{"compound": "beta-acetonitrile (ethanenitrile)", "system": "P = 1 GPa", "method": "HSE06+D3", "unit cell dimension a [angstrom]": 5.807, "unit-cell parameter b [angstrom]": 5.088, "c lattice constant [angstrom]": 7.548, "mass density [g/cm^3]": 1.223, "average distance from each atom to its closest neighbor [angstrom]": 1.111, "shortest N nearest-neighbour distance [angstrom]": 1.154, "measured": "C2H3N (Cmc21): a = 6.187, b = 5.282, c = 7.887 Å (206 K, diffraction, on the paper's own axes)"}
{"compound": "Be3Zn3S4Te2", "space_group": "P3m1", "system": "(0001) plane strained biaxially by +1.5%", "method": "PBEsol", "average volume per atom [A^3/atom]": 19.7}
{"compound": "In2O3 (diindium trioxide)", "space_group": "C2/m", "system": "(001) plane strained biaxially by +3%", "method": "PBEsol", "remark": "doubtful", "harmonic average of the effective mass of holes over crystal directions [m0]": 2.563}
{"compound": "CoNi7Si2", "space_group": "I4/mmm", "method": "PBEsol", "remark": "not the ground state", "maximum site-projected spin moment [μB]": 1.793}
{"compound": "MnTi2Se4", "space_group": "C2/m", "system": "magnetic ordering: UUD", "method": "LDA (VWN)", "maximum site-projected spin moment [μB]": 3.403, "E − E(FM start) [meV per Mn atom]": 23.29}
{"compound": "Ge4Se3Te", "space_group": "Pm", "system": "+1.6% uniaxial strain along [010]", "method": "optPBE-vdW", "average volume per atom [A^3/atom]": 26.7}
{"compound": "AuBiS2", "space_group": "R-3m", "method": "PBEsol", "remark": "without LO-TO splitting", "highest optical phonon frequency at Γ [cm-1]": 251}
{"compound": "Nb3Co2Rh", "space_group": "Cm", "system": "P = 12 GPa", "method": "PET-OMat-S (machine-learned potential)", "average volume per atom [A^3/atom]": 14.1}
{"compound": "Y3RuSn3Ge2", "space_group": "P-62m", "method": "PBEsol", "average volume per atom [A^3/atom]": 21.8}
{"compound": "HfZrO4 (hafnium zirconate)", "space_group": "I4_1/amd", "method": "PBEsol", "formation energy from the elements [eV per atom]": -3.57}
{"compound": "SiClF3 (silicon chloride trifluoride)", "space_group": "Cmc2_1", "system": "P = 4 GPa", "method": "r2SCAN+D3(BJ)", "average volume per atom [A^3/atom]": 14.4}
{"compound": "Heusler FeCo2Ge", "space_group": "Fm-3m", "method": "PBEsol+DMFT", "maximum long-time d-shell magnetic moment in the paramagnetic phase [μB]": 2.537, "largest instantaneous d-shell magnetic moment [μB]": 2.733}
{"compound": "TiMo", "space_group": "Fd-3m", "method": "r2SCAN", "average volume per atom [A^3/atom]": 15.9}
{"compound": "GeF4 (tetrafluorogermane)", "space_group": "C2/c", "system": "(010) plane strained biaxially by +3%", "method": "HSE06+D3", "average volume per atom [A^3/atom]": 16.3, "measured": "unstrained GeF4 (I-43m): volume 16.50 Å³/atom (diffraction)"}
{"compound": "RhCu3Al6", "space_group": "P3m1", "method": "AM05", "average volume per atom [A^3/atom]": 14.7}
{"compound": "SrCu2SiS4", "space_group": "I-42m", "method": "r2SCAN", "theoretical energy band gap [eV]": 1.72, "measured": "SrCu2SiS4 (trigonal): band gap 3.4 eV"}
{"compound": "NaYAg2Cl6", "space_group": "R3", "system": "P = 6 GPa", "method": "r2SCAN+rVV10", "me* [m0]": 0.45}
{"compound": "LaMnSb2", "space_group": "P4/nmm", "method": "HSE06", "magnetization M [Bohr magnetons per atom]": 0.00}
{"compound": "MgHf3Pt2", "space_group": "P4/mmm", "method": "PBEsol", "remark": "without LO-TO splitting", "highest optical phonon frequency at Γ [cm-1]": 286}
{"compound": "B2AsSb", "space_group": "Aem2", "method": "PBEsol", "average volume per atom [A^3/atom]": 15.7}
{"compound": "HgZn2S2Se", "space_group": "R3m", "method": "SCAN0", "theoretical minimum direct band gap [eV]": 1.865}
{"compound": "Ir4CoAl5", "space_group": "P4/mmm", "method": "PBEsol+DMFT", "maximum long-time d-shell magnetic moment in the paramagnetic phase [μB]": 0.280, "largest instantaneous d-shell magnetic moment [μB]": 1.349, "quasiparticle mass enhancement 1/Z": 1.341}
{"compound": "alpha-trilithium nitride", "system": "(0001)-plane biaxial strain: +2.4%, cell clamped out of plane", "method": "TASK", "me* [m0]": 0.33}
{"compound": "YRu3Si2", "space_group": "P6/mmm", "system": "(10-10) plane strained biaxially by +2%", "method": "r2SCAN", "DOS near EF (about ±0.2 eV) [states/eV per atom]": 0.903, "avg. in-plane stress (+ = tension) [GPa]": 6.203}
{"compound": "HfZrSnTe6", "space_group": "P3m1", "system": "(11-20) plane strained biaxially by +1.6%", "method": "vdW-DF3-opt1", "theoretical energy band gap [eV]": 0.00}
{"compound": "Ba5Sb2OSe", "space_group": "P4/mmm", "method": "LDA", "theoretical energy band gap [eV]": 0.50}
{"compound": "FeCu12In3", "space_group": "P4/mmm", "method": "PBEsol+DMFT", "maximum long-time d-shell magnetic moment in the paramagnetic phase [μB]": 2.460, "largest instantaneous d-shell magnetic moment [μB]": 2.660}
{"compound": "Hg3STe2", "space_group": "C2", "system": "C2 chemical order, 48% hetero-pairs", "method": "PBEsol", "remark": "doubtful", "harmonic average of the effective mass of holes over crystal directions [m0]": 0.542}
{"compound": "PbHg4SeTe4", "space_group": "Imm2", "system": "on the lattice of CdHg4SeTe4", "method": "r2SCAN", "theoretical energy band gap [eV]": 0.79}
{"compound": "WMo2Si2C5", "space_group": "R3m", "method": "PET-OMAD-S (machine-learned potential)", "remark": "without LO-TO splitting", "highest optical phonon frequency at Γ [cm-1]": 762}
{"compound": "Y2Pt4ZnPb3", "space_group": "P-4m2", "system": "in the unit cell of Y2Pt4ZnGa3", "method": "r2SCAN", "average distance from each atom to its closest neighbor [angstrom]": 2.608, "average Pb-site bond length (first coordination sphere) [angstrom]": 2.615}
{"compound": "C16H11N3", "space_group": "P-1", "system": "P = 2 GPa", "method": "rVV10", "average volume per atom [A^3/atom]": 8.6, "measured": "C16H11N3 (P-1) at ambient pressure: volume 9.89 Å³/atom (293 K, diffraction)"}